First-principles data

When NiMn2(BO3)2 (space group P2_12_12) is calculated with r2SCAN+U, the calculated density is 4.33 g cm⁻³.
When GaMoO3 (space group R-3) is calculated with HSE06, the E_form is -1.79 eV atom⁻¹.
We ran r2SCAN0 on NaLiBa2F6 (space group Fm-3m) and found that its E_form is -3.78 eV atom⁻¹.
When inverse Heusler Fe2NiGa is calculated with r2SCAN, the V/N is 11.7 Å³ per atom. As measured, Fe2NiGa (Fm-3m) has a volume of 12.07 Å³/atom (diffraction).
We ran r2SCAN on MnRu2S6 (space group Pnnm) and found that its magnetization M is 0.00 μ_B/atom.
When YScCl3 (space group C2/m) is calculated with r2SCAN, the V/N is 25.5 Å³ per atom.
When Au2Ti4N3 (space group P-3m1) is calculated with r2SCAN, the magnetization M is 0.00 μ_B/atom.
We ran r2SCAN on Cr3Te4 (space group C2/m) and found that its E_form is -0.46 eV atom⁻¹.
We ran r2SCAN on K2Pd3S4 (space group Fmmm) and found that its V/N is 23.5 Å³ per atom.
We ran r2SCAN on ordered Cs0.5Rb0.5AlF4 (space group P4/mmm) and found that its magnetization M is 0.00 μ_B/atom.
When K5Ru8P9 (space group C2/m) is calculated with a learned potential, on a structure that the potential relaxed and DFT didn't, the equilibrium volume V0 from ML force field relaxation only (no DFT relaxation) is 20.42 Å³ per atom, the E_f (MLIP energy and geometry, not DFT-relaxed) is -0.552 eV atom⁻¹ and the MLIP energy above competing phases (MLIP-relaxed structure, no DFT relaxation) is 29 meV/atom.
We ran HSE06 on BaCd(SO4)2 (space group C2/c) and found that its calculated Eg (direct) is 6.44 eV and its calculated density is 3.95 g cm⁻³.
We ran HISS on RbCuS (space group P63/mmc) and found that its band gap calculated with HISS is 2.04 eV and its calculated HISS minimum direct gap minus fundamental gap is 0.00 eV.
When ordered NaW1.5Mo1.5S3 (space group P-6) is calculated with r2SCAN, the calculated bandgap energy is 0.36 eV.
We ran r2SCAN on Y3C4S (space group I4/mmm) and found that its E_form is -0.85 eV atom⁻¹.
When Rb2CaBeF6 (space group Fm-3m) is calculated with r2SCAN+rVV10, the calculated density is 4.16 g cm⁻³, the formation energy with respect to competing phases is 155 meV/atom and the cohesive energy (E_coh) is 4.79 eV atom⁻¹.